Calculated properties

- orthorhombic MgZn (space group Pmma): GGA-PBE a 4.669 Å, b 3.133 Å, c lattice constant 4.919 Å, density 4.140 g cm⁻³, ⟨d_NN⟩ 2.848 Å
- CuInSn (space group P3m1): GGA-PBE near-Fermi-level density of states (DOS, window half-width ≈ 0.2 eV) 0.344 states/eV per atom, mean carrier speed at the Fermi energy 10.60 10⁵ m/s
- orthorhombic GaAl2N2As (space group Imm2): MACE-MPA-0 (machine-learned potential) bulk modulus B 119 GPa
- trigonal PbMgSeTe (space group P3m1): RPBE harmonic average of the effective mass of holes over crystal directions 0.540 m_e
- WMoC2 (space group Pmm2), -1.6% uniaxial strain along [010]: GGA-PBEsol volume per atom 10.1 Å³/atom
- orthorhombic K2WOF4 (space group Cmcm): r²SCAN density 4.292 g cm⁻³, ⟨d_NN⟩ 2.155 Å, a 6.139 Å, b 13.90 Å, c lattice constant 6.419 Å, d_avg (W site to first-shell neighbours) 1.716 Å
- GeSc2Se4, 2D sheet, -1.5% in-plane biaxial strain: r2SCAN+rVV10 (remark: doubtful) E_vac − E_VBM 5.39 eV
- α-quartz silica, biaxially strained by -1.2% in the (0001) plane: HSE06@PBE theoretical smallest valence-to-conduction band gap at the same k-point 8.019 eV; vs experimental value: unstrained SiO2 (P42/mnm): optical gap 8.75 eV (single crystal, 290 K, optical absorption threshold)
- NaBiZr2O6 (space group R3), -2% biaxial strain in the (10-10) plane: r²SCAN (remark: without LO-TO splitting) highest optical phonon frequency at Γ 789 1/cm
- tetragonal K2TaNbO6 (space group P4mm), uniaxial strain ∥ [100]: -1.5%: optB88-vdW harmonic average of the effective mass of holes over crystal directions 1.504 m_e
- orthorhombic HfZr3O8 (space group Pmm2), biaxially strained by +2% in the (010) plane: PET-OMat-S (machine-learned potential) lowest q = 0 optical phonon frequency ν_opt (minus sign if imaginary) -63.11 1/cm
- hexagonal cadmium sulfide (CdS) (space group P63mc), using the CdSe cell parameters: PW91 theoretical band gap 0.87 eV; vs experimental value: unstrained CdS (P63mc): band gap 2.4 eV (295 K)
- SnSc2Te4, 2D sheet: r2SCAN+SOC EA 4.54 eV
- ZB gallium arsenide, biaxially strained by +3% in the (001) plane: Tersoff (force field) lowest q = 0 optical phonon frequency ν_opt (minus sign if imaginary) 324.1 1/cm
- C11b molybdenum disilicide: LAK volume per atom 13.5 Å³/atom; vs experimental value: volume 13.42 Å³/atom (diffraction)
- C15 NaPt2, at 2.5 GPa: GGA-PBEsol near-Fermi-level density of states (DOS, window half-width ≈ 0.2 eV) 0.380 states/eV per atom
- orthorhombic ZrTaC2 (space group Pmm2), biaxially strained by -0.5% in the (010) plane: MACE-MPA-0 (machine-learned potential) volume per atom 12.5 Å³/atom
- rhombohedral Ge2TiSnO6 (space group R3m): GGA-PBE average electron effective mass 1.35 m_e
- WSSe, 2D sheet: HSE (remark: doubtful: the step to a band edge, which was taken from another method's bands, may not hold here) EA 3.77 eV
- orthorhombic Cd4PTe2Br (space group Pmm2): GGA-PBE volume per atom 34.1 Å³/atom
- AgIn2Sn2 (space group I4/mmm), +2% uniaxial strain along [110]: LDA volume per atom 23.5 Å³/atom
- orthorhombic Fe2CoPd3Ni2 (space group Pmmm): MACE-MPA-0 (machine-learned potential) (remark: without LO-TO splitting) highest optical phonon frequency at Γ 231 1/cm
- cubic indium nitride (InN) (space group F-43m): LAK (remark: without LO-TO splitting) highest optical phonon frequency at Γ 450 1/cm; vs experimental value: InN (F-43m): highest zone-centre phonon 457 cm⁻¹ (film, Raman scattering)
- tetragonal TiCoNiAg (space group P4mm): LDA near-Fermi-level density of states (DOS, window half-width ≈ 0.2 eV) 0.362 states/eV per atom, mean carrier speed at the Fermi energy 2.430 10⁵ m/s, maximum spin magnetic moment on a single atom 0.000 μ_B
- Cr3Se4, 2D sheet, -1% uniaxial strain along the shortest lattice vector: LDA near-Fermi-level density of states (DOS, window half-width ≈ 0.2 eV) 0.486 states/eV per atom, DOS spin polarization near E_F 82.56 %, maximum spin magnetic moment on a single atom 3.815 μ_B, energy relative to the unstrained structure 0.606 meV/atom, uniaxial stress (tension positive) -1.143 N/m
- NbOCl3 (space group P42/mnm): HSE06@PBE theoretical band gap 4.02 eV
- PtIrSi2 (space group P21/m): GGA-PBE ΔE_f -0.74 eV/atom
- monoclinic ZrTiSi4 (space group C2/m), biaxially strained by -1.6% in the (100) plane: GGA-PBEsol first-shell Si bond distance (max.) 2.871 Å, strain component in the direction normal to (100) 1.371 %
- Fe2YSi2 (space group I4/mmm), on the lattice of Fe2ZrSi2: WC+SOC near-Fermi-level density of states (DOS, window half-width ≈ 0.2 eV) 0.883 states/eV per atom
- tetragonal Ca2ZrTiO6 (space group I4/m): rigid-ion Morse (force field) volume per atom 12.3 Å³/atom
- Ti3NbN4 (space group R-3m), +1.5% biaxial strain in the (0001) plane: PET-OMat-S (machine-learned potential) energy relative to the unstrained structure 5.491 meV/atom, half-trace of the in-plane stress tensor (compression negative) 5.720 GPa
- monoclinic HfTaWC3 (space group C2/c): revTPSS (remark: doubtful: it includes the strain energy of another functional's geometry) ΔE_f -0.60 eV/atom